DFT results

Hg2Si2S3Te3 (C2/m) | rev-vdW-DF2 | volume: 25.1 Å³/atom
Tl3ClBr2 (P-6m2) | DFT (PBE) | volume: 37.3 Å³/atom
L12 ScPd3 (Pm-3m) | DFT (PBEsol) | volume: 15.3 Å³/atom [experiment: volume 15.63 Å³/atom (diffraction)]
GaAlO3 (R-3c) | PBE+D3(BJ) | volume: 9.4 Å³/atom